DFT results

According to DFT-PBEsol, Co2ZrP2 (Fmmm) (remark: doubtful: it relaxed to a cell whose proportions differ from the given one's by over 8%) has a magnetization M of 0.20 μ_B/atom.
At the vdW-DF3-opt1 level, a neutral vacant niobium site (VNb) in ordered Ta0.5Nb0.5N (P-3m1) (36-atom cell, μi = μi(pure element)) (remark: doubtful: it includes the strain energy of another functional's geometry) shows an E_f of 3.19 eV.
At the WC level, PdNbTa (P4/nmm) shows an electronic density of states near the Fermi level (within about 0.2 eV) of 0.770 states/eV per atom.
According to SevenNet-0+D3(BJ) (machine-learned potential), ordered K1.5Rb0.5Al2As2O (P1) has an E_f of -1.09 eV/atom.
According to DFT (LDA), a substitutional copper impurity at the germanium site (CuGe) in thortveitite-type Sc2Ge2O7 (substituted fraction x = 1/8) has a calculated max. energy gap near EF of 2.890 eV and a calculated HOMO-LUMO energy gap ΔEHL of 0.301 eV.
According to DFT-r2SCAN, AlHf2Si2 (100) (Immm) (5.7 Å slab) has a vacuum work function of 4.38 eV.
According to PBEsol+DMFT, Pt5Fe (10-10) (P-62m) (4.1 Å slab) has a largest persistent d-electron local moment in the paramagnet of 3.006 μ_B and a largest instantaneous d-shell moment m_inst of 3.127 μ_B.
At the DFT-PBEsol level, a substitutional molybdenum impurity at the tantalum site (MoTa) in PdTa (P4/nmm) (substituted fraction x = 1/16) shows an electronic density of states near the Fermi level (within about 0.4 eV) of 0.658 states/eV per atom.
According to DFT-PBEsol, neutral interstitial palladium (Pd_i) in Pd3Ca2Sb4 (I4/mmm) (supercell of 36 atoms) has an electronic density of states near the Fermi level (within about 0.4 eV) of 0.391 states/eV per atom.
According to DFT-r2SCAN, MoV10 (001) (C2/m) (16.8 Å slab) has a mean NN distance of 2.484 Å, a slab thickness between the outermost nuclei of 15.70 Å and a minimum distance between any two atoms of 2.308 Å.
According to DFT-HSE06, BiBa2KO5 (010) (Immm) (12.9 Å slab) has a surface energy per unit area of 0.67 J m⁻².
According to DFT-HSE06, NiFe2W (100) (I-4m2) (3.6 Å slab) has a magnetization M of 1.34 μ_B/atom.
At the SevenNet-l3i5 (machine-learned potential) level, a neutral Cd vacancy in Cd2Hg5Te7 (I-4m2) (28-atom cell, from the pure elements) shows an E_f of 1.57 eV.
According to DFT-PBEsol, RhIr2 (001) (Immm) (12.1 Å slab) has a vacuum work function of 5.00 eV.
At the TPSS level, a neutral Na vacancy in Na2WO4 (Fd-3m) (28-atom cell) (remark: doubtful) shows a net spin magnetization integrated over the cell of 0.201 μ_B and a largest on-site spin moment of 0.080 μ_B.
According to DD-RSH-CAM, ordered In0.5Ga0.5N (Pc) has a calculated max. energy gap near EF of 1.793 eV and a calculated HOMO-LUMO energy gap ΔEHL of 1.793 eV. In experiments on In0.5Ga0.5N (alloy, wurtzite, P63mc), the band gap is 1.75 eV (film, 295 K, optical absorption).
According to vdW-DF3-opt2, CuRbTe3 (001) (C2/c) (3.8 Å slab) has an E_vac − E_VBM of 4.99 eV.
According to DFT-PBEsol, a substitutional nitrogen impurity at the carbon site (NC) (site 6 of 8) in W3Si5C8 (Pm) (substituted fraction x = 1/16) (remark: doubtful: the cells may differ in a second way, such as a distortion that only some of them made, so their differences needn't come from the stated change) has an electronic density of states near the Fermi level (within about 0.4 eV) of 0.330 states/eV per atom.
At the SOGGA level, a substitutional magnesium impurity at the zinc site (MgZn) (site 2 of 2) in Zn3Cu13 (P-6m2) (substituted fraction x = 1/9) shows an electronic density of states near the Fermi level (within about 0.4 eV) of 0.289 states/eV per atom.
At the DFT-r2SCAN level, a neutral copper interstitial defect (Cu_i) in GeSe (Cm) (supercell of 30 atoms, under germanium-rich conditions) shows an E_f of 1.03 eV.
At the DFT-r2SCAN level, a neutral vacant tin site (VSn) in SnZnRhRu (F-43m) (supercell of 32 atoms) shows a mean radial shift ⟨Δr⟩ of the defect's first neighbours (negative if inward) of -0.020 Å and a largest host-atom relaxation distance of 0.091 Å.
At the DFT-r2SCAN level, SrS2 (010) (C2/c) (4.5 Å slab) shows an electron affinity χ of 3.27 eV.
According to DFT-HSE06, TiAs (001) (P2_13) (12.5 Å slab) has a vacuum work function of 4.35 eV.
According to DFT-PBEsol, MnUBa2S2O4 (I4/mmm) has a directionally averaged hole effective mass (harmonic mean) of 1.304 m_e, a highest zone-center phonon frequency of the computed cell of 598.1 cm^-1 and a largest on-site spin moment of 4.023 μ_B.
At the DFT-PBEsol level, GaVF6 (P-1) shows an a-axis length of 5.011 Å, a b of 5.011 Å, a lattice constant c of 5.303 Å, a ρ of 4.033 g/cm3, a mean NN distance of 1.906 Å and an average distance between V and its 6 nearest neighbours of 1.934 Å.
According to r2SCAN+rVV10, Pt6MnTi5 (001) (Immm) (5.9 Å slab) (remark: doubtful: it includes the strain energy of another functional's geometry) has a surface energy per unit area of 2.58 J m⁻².
At the DFT (LDA) level, the (10-10) surface of Ti3AsSe3 (P63/m) (8.5 Å film) shows an electronic density of states near the Fermi level (within about 0.2 eV) of 0.588 states/eV per atom.
According to r2SCAN-L, ordered SrNi2Mg2.5Zn0.5 (Cmmm) has an E_f of -0.09 eV/atom.
At the DFT (LDA) level, a (110)-oriented slab of IrW (approximately 8 Å thick) shows a vacuum work function of 4.86 eV.
At the DFT-HSE06 level, Mo4W2Ta (110) (I4mm) (8.9 Å slab) shows a vacuum work function of 4.73 eV.
According to vdW-DF3-opt2, a neutral vacant silicon site (VSi) in Cu3Si2 (R-3m) (supercell of 35 atoms) has an electronic density of states near the Fermi level (within about 0.4 eV) of 0.307 states/eV per atom.
According to DFT-r2SCAN, a substitutional phosphorus impurity at the silicon site (PSi) (site 1 of 7) in ordered Sn0.25Ge0.3125Si0.4375 (Cm) (substituted fraction x = 1/14) has a substitutional energy of 0.27 eV.